Simulation summary

Si₆GeC₅ in P31m, #157 was studied in PBEsol+D3(BJ), where its average electron effective mass equals 0.34 m₀.

TiW in R3 was studied in DFT (PBE) (remark: doubtful: it includes the strain energy of another functional's geometry), where its enthalpy of formation equals 0.05 eV/atom.

Ge₂SSe in Pmc2₁, #26 was studied in rev-vdW-DF2, where its energy difference ΔE with respect to the Pmn21 ordered configuration equals 0.128 meV/atom.

Ni₂PdZrSi₄ in Pm, #6 was studied in PET-OMat-S (machine-learned potential), where its enthalpy of formation equals -0.46 eV/atom.

Within HSE03, a two-dimensional crystal of lead monoselenide (in the unit cell of SnSe) is found to have a calculated bandgap of 1.37 eV.

AlGaSb₂ in P3m1, #156 was studied in DFT (PBEsol), where its elastic stiffness constant C44 equals 23.01 GPa, its Poisson's ratio (Voigt–Reuss–Hill average) equals 0.266, its empirically estimated Vickers hardness equals 4.399 GPa, its polycrystalline longitudinal sound velocity equals 4.330 km/s, its polycrystalline shear wave velocity equals 2.444 km/s and its Debye temperature from elastic constants equals 263.6 K. In experiments on Al0.5Ga0.5Sb (alloy, F-43m), the Knoop hardness is 335 kgf/mm², or 3.29 GPa (polycrystal).

CuO in Fm-3m was studied in PBE+D3(BJ), where its bulk modulus equals 194 GPa.

YInB₂N₄ in Pmm2, #25 was studied in DFT (PBE), where its cell volume per atom equals 11.4 A^3/atom.

Ni₂LaP₂ in I4/mmm, #139 (+2% uniaxial strain parallel to [110]) was studied in DFT (PBE), where its cell volume per atom equals 15.6 A^3/atom. In the lab, unstrained Ni2LaP2 (I4/mmm) shows a volume of 15.47 Å³/atom (diffraction).

ScTaO4 in I-4m2 was studied in DFT (PBE), where its average electron effective mass equals 0.50 m₀.

NiPt₂Fe in Pmmm, #47 was studied in DFT (PBEsol) (remark: doubtful: it includes the strain energy of another functional's geometry), where its enthalpy of formation equals -0.16 eV/atom.

rutile tin(IV) oxide in P4₂/mnm, #136 was studied in PET-OMAD-S (machine-learned potential), where its G_VRH equals 63.92 GPa, its VRH-averaged elastic modulus E equals 171.7 GPa, its elastic stiffness constant C11 equals 195.6 GPa, its elastic stiffness constant C12 equals 177.0 GPa, its elastic stiffness constant C13 equals 136.5 GPa and its elastic stiffness constant C33 equals 387.5 GPa. In the lab, SnO2 (P42/mnm) shows a shear modulus of 101.8 GPa (cassiterite (rutile structure), 298 K, isotropic average), a Young's modulus of 230 GPa (typical, dense ceramic), a C11 of 262 GPa (single crystal, ultrasonic pulse superposition), a C12 of 177.2 GPa (cassiterite (rutile structure), 298 K), a C13 of 155.5 GPa (single crystal) and a C33 of 449 GPa (single crystal, ultrasonic pulse superposition).